First-principles data

formula & space group & system & functional & remark & result & measured \\
\hline
HfZr2Ti2N5 & Immm & neutral titanium-on-zirconium antisite defect, 50-atom supercell, referenced to the pure elements & AM05 & doubtful: it includes the strain energy of another functional's geometry & formation energy E_f 0.2 eV & - \\
β-Nb2C & P-31m & - & vdW-DF3-opt2 & - & near-Fermi-level density of states (DOS, window half-width ≈ 0.4 eV) 0.509 states/eV per atom & - \\
SnBiSe & P3m1 & 2D sheet, 2 layers thick & rVV10 & - & cleaving energy 1.0 J m⁻² & - \\
SrLa5Ag6 & - & slab cut parallel to the (010) plane, ~8 Å thick ({110} of the parent cubic lattice) & HSE06 & - & work function φ 2.9 eV & - \\
LiCN & Pnma & Mg substituting for Li, 1 in 16 & TASK & - & total spin moment per cell 1 μB; highest spin moment of any atom 0.086 μB & - \\
LaBr2 & R3m & 2D sheet, 2 layers thick & rev-vdW-DF2 & - & mean distance to the closest neighbouring atom 3.042 Å; out-of-plane distance between the outermost atoms 10.78 Å; mean spacing of neighbouring layers 6.926 Å & - \\
(110) YScPt2 surface & Fm-3m & t_film = 9.5 Å & PBEsol & - & work function φ 3.3 eV & - \\
Sr2CuO3 & Immm & - & vdW-DF-C09 & - & calculated band-gap energy 0.0 eV & optical gap = 1.5 eV (roughly, the absorption edge, at an unstated temperature) \\
Pd2GeO6 & - & N substituting for O (next to 2 Ge and 1 Pd) in a sheet, 1 in 30 & r2SCAN & doubtful & electron affinity 6.5 eV & - \\
K3RbCdP2 & R3m & - & PBEsol & - & average electron effective mass 0.27 m_e & - \\
(101) Mg4Y5Zn surface & P4/mmm & t_film = 10.8 Å & r2SCAN+SOC & - & near-Fermi-level density of states (DOS, window half-width ≈ 0.2 eV) 1.093 states/eV per atom & - \\
Sc5RhGa4 & P4/mmm & (110) surface, 9.3 Å film & WC & - & work function φ 3.4 eV & - \\